Computed values

Compound & Space group & lab value & Functional & n(589 nm, E ⊥ ab) & Refractive index along the b axis at 589 nm & Refractive index for 589 nm light polarised parallel to the a-axis \\
\hline
Ca2(C2O4)Cl2·2H2O & C2/m & refractive index = 1.725 (at 589 nm, greatest principal value, optical mineralogy) & r2SCAN shifted to the HSE06 gap & 1.61 & 1.67 & 1.78 \\